First-principles data

Sb2Te3 [P63mc], temperature: 300 by r²SCAN+rVV10 -> lattice thermal conductivity in its best direction at 300 K by the Boltzmann equation in r2SCAN 1.92 W/(m K), mean lattice thermal conductivity with one isotope of each element at 300 K by the Boltzmann equation in r2SCAN 1.45 W/(m K), share of the heat-carrying phonons' scattering that is by four-phonon collisions at 300 K by the Boltzmann equation in r2SCAN 9.0 %, free path beyond which half of the heat is carried at 300 K by the Boltzmann equation in r2SCAN 16.9 nm, lattice thermal conductivity along a at 300 K by the Boltzmann equation in r2SCAN 1.92 W/(m K), lattice thermal conductivity along b at 300 K by the Boltzmann equation in r2SCAN 1.92 W/(m K); vs experiment: Sb2Te3 (R-3m): thermal conductivity = 0.96 W/(m K) (single crystal, in the basal plane, 298 K, lattice part, p-type)
CoAlO3 [R-3], temperature: 300 by r2SCAN meta-GGA -> lattice thermal conductivity in its best direction at 300 K by the Boltzmann equation in r2SCAN 43.28 W/(m K), mean lattice thermal conductivity with one isotope of each element at 300 K by the Boltzmann equation in r2SCAN 42.76 W/(m K), share of the heat-carrying phonons' scattering that is by four-phonon collisions at 300 K by the Boltzmann equation in r2SCAN 1.7 %, free path beyond which half of the heat is carried at 300 K by the Boltzmann equation in r2SCAN 81.3 nm, lattice thermal conductivity along a at 300 K by the Boltzmann equation in r2SCAN 43.28 W/(m K), lattice thermal conductivity along b at 300 K by the Boltzmann equation in r2SCAN 43.28 W/(m K)
CuGaGe₂P₄ [#82], temperature: 300 by r²SCAN+rVV10 -> lattice thermal conductivity in its best direction at 300 K by the Boltzmann equation in r2SCAN 54.80 W/(m K), mean lattice thermal conductivity with one isotope of each element at 300 K by the Boltzmann equation in r2SCAN 58.44 W/(m K), share of the heat-carrying phonons' scattering that is by four-phonon collisions at 300 K by the Boltzmann equation in r2SCAN 10.3 %, free path beyond which half of the heat is carried at 300 K by the Boltzmann equation in r2SCAN 406.6 nm, lattice thermal conductivity along a at 300 K by the Boltzmann equation in r2SCAN 54.80 W/(m K), lattice thermal conductivity along b at 300 K by the Boltzmann equation in r2SCAN 54.80 W/(m K)
MgNi3O7 [R-3], temperature: 300 by r2SCAN meta-GGA -> lattice thermal conductivity in its best direction at 300 K by the Boltzmann equation in r2SCAN 48.62 W/(m K), mean lattice thermal conductivity with one isotope of each element at 300 K by the Boltzmann equation in r2SCAN 35.52 W/(m K), share of the heat-carrying phonons' scattering that is by four-phonon collisions at 300 K by the Boltzmann equation in r2SCAN 2.9 %, free path beyond which half of the heat is carried at 300 K by the Boltzmann equation in r2SCAN 157.8 nm, lattice thermal conductivity along a at 300 K by the Boltzmann equation in r2SCAN 48.62 W/(m K), lattice thermal conductivity along b at 300 K by the Boltzmann equation in r2SCAN 48.62 W/(m K)
BP [P63mc], temperature: 300 by r²SCAN+rVV10 -> lattice thermal conductivity in its best direction at 300 K by the Boltzmann equation in r2SCAN 400.99 W/(m K), mean lattice thermal conductivity with one isotope of each element at 300 K by the Boltzmann equation in r2SCAN 383.55 W/(m K), share of the heat-carrying phonons' scattering that is by four-phonon collisions at 300 K by the Boltzmann equation in r2SCAN 1.8 %, free path beyond which half of the heat is carried at 300 K by the Boltzmann equation in r2SCAN 684.7 nm, lattice thermal conductivity along a at 300 K by the Boltzmann equation in r2SCAN 400.99 W/(m K), lattice thermal conductivity along b at 300 K by the Boltzmann equation in r2SCAN 400.99 W/(m K); vs experiment: BP (F-43m): thermal conductivity = 350 W/(m K) (300 K)
zircon-type HfO₄Si, temperature: 300 by r2SCAN meta-GGA -> lattice thermal conductivity in its best direction at 300 K by the Boltzmann equation in r2SCAN 22.20 W/(m K), mean lattice thermal conductivity with one isotope of each element at 300 K by the Boltzmann equation in r2SCAN 20.43 W/(m K), share of the heat-carrying phonons' scattering that is by four-phonon collisions at 300 K by the Boltzmann equation in r2SCAN 3.3 %, free path beyond which half of the heat is carried at 300 K by the Boltzmann equation in r2SCAN 89.1 nm, lattice thermal conductivity along a at 300 K by the Boltzmann equation in r2SCAN 19.33 W/(m K), lattice thermal conductivity along b at 300 K by the Boltzmann equation in r2SCAN 19.33 W/(m K); vs experiment: thermal conductivity = 13.3 W/(m K) (polycrystal, 97.6% dense, 303 K, laser flash and hot disk)
Br₃I₂LiO₄W₂ [#2], temperature: 300 by r²SCAN+rVV10 -> lattice thermal conductivity in its best direction at 300 K by the Boltzmann equation in r2SCAN 5.15 W/(m K), mean lattice thermal conductivity with one isotope of each element at 300 K by the Boltzmann equation in r2SCAN 2.77 W/(m K), share of the heat-carrying phonons' scattering that is by four-phonon collisions at 300 K by the Boltzmann equation in r2SCAN 19.0 %, free path beyond which half of the heat is carried at 300 K by the Boltzmann equation in r2SCAN 6.4 nm
Mg₂O₁₂Zr₅ [#2], temperature: 300 by r2SCAN meta-GGA -> lattice thermal conductivity in its best direction at 300 K by the Boltzmann equation in r2SCAN 5.03 W/(m K), mean lattice thermal conductivity with one isotope of each element at 300 K by the Boltzmann equation in r2SCAN 4.20 W/(m K), share of the heat-carrying phonons' scattering that is by four-phonon collisions at 300 K by the Boltzmann equation in r2SCAN 9.6 %, free path beyond which half of the heat is carried at 300 K by the Boltzmann equation in r2SCAN 32.8 nm, lattice thermal conductivity along a at 300 K by the Boltzmann equation in r2SCAN 4.06 W/(m K), lattice thermal conductivity along b at 300 K by the Boltzmann equation in r2SCAN 4.96 W/(m K)
Co₂MgO₄ [#62] by r2SCAN meta-GGA -> lattice thermal conductivity in its best direction at 300 K by the Boltzmann equation in r2SCAN 26.07 W/(m K), ratio of the lattice thermal conductivity to the linear expansion at 300 K in r2SCAN 2.00 MW/m
AsGaSZn [#160], temperature: 300 by r²SCAN+rVV10 -> lattice thermal conductivity in its best direction at 300 K by the Boltzmann equation in r2SCAN 22.68 W/(m K), mean lattice thermal conductivity with one isotope of each element at 300 K by the Boltzmann equation in r2SCAN 21.95 W/(m K), share of the heat-carrying phonons' scattering that is by four-phonon collisions at 300 K by the Boltzmann equation in r2SCAN 12.1 %, free path beyond which half of the heat is carried at 300 K by the Boltzmann equation in r2SCAN 274.0 nm, lattice thermal conductivity along a at 300 K by the Boltzmann equation in r2SCAN 22.68 W/(m K), lattice thermal conductivity along b at 300 K by the Boltzmann equation in r2SCAN 22.68 W/(m K)
BeO₂Zn [#122], temperature: 300 by r2SCAN meta-GGA -> lattice thermal conductivity in its best direction at 300 K by the Boltzmann equation in r2SCAN 28.29 W/(m K), mean lattice thermal conductivity with one isotope of each element at 300 K by the Boltzmann equation in r2SCAN 28.24 W/(m K), share of the heat-carrying phonons' scattering that is by four-phonon collisions at 300 K by the Boltzmann equation in r2SCAN 4.1 %, free path beyond which half of the heat is carried at 300 K by the Boltzmann equation in r2SCAN 156.7 nm, lattice thermal conductivity along a at 300 K by the Boltzmann equation in r2SCAN 28.29 W/(m K), lattice thermal conductivity along b at 300 K by the Boltzmann equation in r2SCAN 28.29 W/(m K)
O₇Sn₃Zn [#31], temperature: 300 by r2SCAN meta-GGA -> lattice thermal conductivity in its best direction at 300 K by the Boltzmann equation in r2SCAN 30.13 W/(m K), mean lattice thermal conductivity with one isotope of each element at 300 K by the Boltzmann equation in r2SCAN 18.94 W/(m K), share of the heat-carrying phonons' scattering that is by four-phonon collisions at 300 K by the Boltzmann equation in r2SCAN 4.0 %, free path beyond which half of the heat is carried at 300 K by the Boltzmann equation in r2SCAN 82.6 nm, lattice thermal conductivity along a at 300 K by the Boltzmann equation in r2SCAN 30.13 W/(m K), lattice thermal conductivity along b at 300 K by the Boltzmann equation in r2SCAN 9.60 W/(m K)
Ac2O3 [P-3m1], temperature: 300 by r2SCAN meta-GGA -> lattice thermal conductivity in its best direction at 300 K by the Boltzmann equation in r2SCAN 3.79 W/(m K), mean lattice thermal conductivity with one isotope of each element at 300 K by the Boltzmann equation in r2SCAN 3.65 W/(m K), share of the heat-carrying phonons' scattering that is by four-phonon collisions at 300 K by the Boltzmann equation in r2SCAN 15.5 %, free path beyond which half of the heat is carried at 300 K by the Boltzmann equation in r2SCAN 12.9 nm, lattice thermal conductivity along a at 300 K by the Boltzmann equation in r2SCAN 3.79 W/(m K), lattice thermal conductivity along b at 300 K by the Boltzmann equation in r2SCAN 3.79 W/(m K)
altaite (PbTe) by r²SCAN+rVV10 -> lattice thermal conductivity in its best direction at 300 K by the Boltzmann equation in r2SCAN 1.77 W/(m K)
AlO₃Sc [#12], temperature: 300, grain: 20 by r2SCAN meta-GGA -> lattice thermal conductivity in its best direction at 300 K by the Boltzmann equation in r2SCAN 37.18 W/(m K), mean lattice thermal conductivity with one isotope of each element at 300 K by the Boltzmann equation in r2SCAN 26.18 W/(m K), share of the heat-carrying phonons' scattering that is by four-phonon collisions at 300 K by the Boltzmann equation in r2SCAN 3.0 %, free path beyond which half of the heat is carried at 300 K by the Boltzmann equation in r2SCAN 65.3 nm, lattice thermal conductivity along a at 300 K by the Boltzmann equation in r2SCAN 17.30 W/(m K), lattice thermal conductivity along b at 300 K by the Boltzmann equation in r2SCAN 37.18 W/(m K)
CaKS₃Si [#12], temperature: 300 by r2SCAN meta-GGA -> lattice thermal conductivity in its best direction at 300 K by the Boltzmann equation in r2SCAN 2.51 W/(m K), mean lattice thermal conductivity with one isotope of each element at 300 K by the Boltzmann equation in r2SCAN 2.10 W/(m K), share of the heat-carrying phonons' scattering that is by four-phonon collisions at 300 K by the Boltzmann equation in r2SCAN 7.6 %, free path beyond which half of the heat is carried at 300 K by the Boltzmann equation in r2SCAN 13.4 nm, lattice thermal conductivity along a at 300 K by the Boltzmann equation in r2SCAN 2.28 W/(m K), lattice thermal conductivity along b at 300 K by the Boltzmann equation in r2SCAN 2.51 W/(m K)
BiScTe3 [R3m] by r²SCAN+rVV10 -> lattice thermal conductivity in its best direction at 300 K by the Boltzmann equation in r2SCAN 3.03 W/(m K)
As₄Ga₃GeKLa₂O₂ [#11], temperature: 300 by r2SCAN meta-GGA -> lattice thermal conductivity in its best direction at 300 K by the Boltzmann equation in r2SCAN 7.20 W/(m K), mean lattice thermal conductivity with one isotope of each element at 300 K by the Boltzmann equation in r2SCAN 5.38 W/(m K), share of the heat-carrying phonons' scattering that is by four-phonon collisions at 300 K by the Boltzmann equation in r2SCAN 7.0 %, free path beyond which half of the heat is carried at 300 K by the Boltzmann equation in r2SCAN 31.4 nm, lattice thermal conductivity along a at 300 K by the Boltzmann equation in r2SCAN 6.35 W/(m K), lattice thermal conductivity along b at 300 K by the Boltzmann equation in r2SCAN 7.20 W/(m K)
BHf₂O₈P [#119], temperature: 300 by r2SCAN meta-GGA -> lattice thermal conductivity in its best direction at 300 K by the Boltzmann equation in r2SCAN 20.79 W/(m K), mean lattice thermal conductivity with one isotope of each element at 300 K by the Boltzmann equation in r2SCAN 18.37 W/(m K), share of the heat-carrying phonons' scattering that is by four-phonon collisions at 300 K by the Boltzmann equation in r2SCAN 3.8 %, free path beyond which half of the heat is carried at 300 K by the Boltzmann equation in r2SCAN 94.6 nm, lattice thermal conductivity along a at 300 K by the Boltzmann equation in r2SCAN 17.00 W/(m K), lattice thermal conductivity along b at 300 K by the Boltzmann equation in r2SCAN 17.00 W/(m K)
Al₂MgN₄Si [#31], temperature: 300, grain: 20 by r2SCAN meta-GGA -> lattice thermal conductivity in its best direction at 300 K by the Boltzmann equation in r2SCAN 105.72 W/(m K), mean lattice thermal conductivity with one isotope of each element at 300 K by the Boltzmann equation in r2SCAN 106.61 W/(m K), share of the heat-carrying phonons' scattering that is by four-phonon collisions at 300 K by the Boltzmann equation in r2SCAN 1.9 %, free path beyond which half of the heat is carried at 300 K by the Boltzmann equation in r2SCAN 262.1 nm, lattice thermal conductivity along a at 300 K by the Boltzmann equation in r2SCAN 102.48 W/(m K), lattice thermal conductivity along b at 300 K by the Boltzmann equation in r2SCAN 98.46 W/(m K)
AsIn₃S₃ [#8] by r²SCAN+rVV10 -> lattice thermal conductivity in its best direction at 300 K by the Boltzmann equation in r2SCAN 3.72 W/(m K)
delafossite LaCuO2 [R-3m], temperature: 300 by r2SCAN meta-GGA -> lattice thermal conductivity in its best direction at 300 K by the Boltzmann equation in r2SCAN 20.15 W/(m K), mean lattice thermal conductivity with one isotope of each element at 300 K by the Boltzmann equation in r2SCAN 15.10 W/(m K), share of the heat-carrying phonons' scattering that is by four-phonon collisions at 300 K by the Boltzmann equation in r2SCAN 18.3 %, free path beyond which half of the heat is carried at 300 K by the Boltzmann equation in r2SCAN 181.3 nm, lattice thermal conductivity along a at 300 K by the Boltzmann equation in r2SCAN 12.49 W/(m K), lattice thermal conductivity along b at 300 K by the Boltzmann equation in r2SCAN 12.49 W/(m K)
Ge₂Te₃ [#148], temperature: 300 by r²SCAN+rVV10 -> lattice thermal conductivity in its best direction at 300 K by the Boltzmann equation in r2SCAN 0.61 W/(m K), mean lattice thermal conductivity with one isotope of each element at 300 K by the Boltzmann equation in r2SCAN 0.51 W/(m K), share of the heat-carrying phonons' scattering that is by four-phonon collisions at 300 K by the Boltzmann equation in r2SCAN 20.4 %, free path beyond which half of the heat is carried at 300 K by the Boltzmann equation in r2SCAN 3.6 nm
BaCdF₇Ga [#15], temperature: 300 by r2SCAN meta-GGA -> lattice thermal conductivity in its best direction at 300 K by the Boltzmann equation in r2SCAN 0.90 W/(m K), mean lattice thermal conductivity with one isotope of each element at 300 K by the Boltzmann equation in r2SCAN 0.85 W/(m K), share of the heat-carrying phonons' scattering that is by four-phonon collisions at 300 K by the Boltzmann equation in r2SCAN 21.4 %, free path beyond which half of the heat is carried at 300 K by the Boltzmann equation in r2SCAN 5.5 nm, lattice thermal conductivity along a at 300 K by the Boltzmann equation in r2SCAN 0.75 W/(m K), lattice thermal conductivity along b at 300 K by the Boltzmann equation in r2SCAN 0.90 W/(m K)